First-principles data

Calculations on trigonal Cd3HgS2Te2 (P3m1) (+2% uniaxial strain along [0001]) with MACE-MPA-0 (machine-learned potential) (remark: without LO-TO splitting) yield a maximum zone-center phonon frequency (no LO-TO splitting) of 240 cm-1.
Calculations on orthorhombic HfPd (Cmcm) with PET-MAD-S 1.6 (machine-learned potential) (remark: without LO-TO splitting) yield a maximum zone-center phonon frequency (no LO-TO splitting) of 182 cm-1.
Calculations on rhombohedral In3Al4P6As (R3m) with PET-OMat-S (machine-learned potential) (remark: without LO-TO splitting) yield a maximum zone-center phonon frequency (no LO-TO splitting) of 446 cm-1.
With PBEsol, we obtain for rhombohedral Al7N3Sb4 (R3) (on the lattice of Ga7N3Sb4) (remark: without LO-TO splitting) a maximum zone-center phonon frequency (no LO-TO splitting) of 539 cm-1.
Calculations on trigonal Cs6OTe2 (P-3m1) with PBEsol (remark: without LO-TO splitting) yield a maximum zone-center phonon frequency (no LO-TO splitting) of 221 cm-1.
With PBEsol, we obtain for tetragonal WRu2Ni (I4/mmm) (remark: without LO-TO splitting) a maximum zone-center phonon frequency (no LO-TO splitting) of 216 cm-1.
With HSE06, we obtain for In2Si2O7 (C2/m) (+1% uniaxial strain along [001]) (remark: without LO-TO splitting) a maximum zone-center phonon frequency (no LO-TO splitting) of 1153 cm-1. Experiment gives unstrained In2Si2O7 (C2/m) a highest zone-centre phonon of 1175 cm⁻¹ (infrared spectroscopy).
With PET-OMat-S (machine-learned potential), we obtain for SbNO (Cc) (-0.5% biaxial strain in the (001) plane) (remark: without LO-TO splitting) a maximum zone-center phonon frequency (no LO-TO splitting) of 812 cm-1.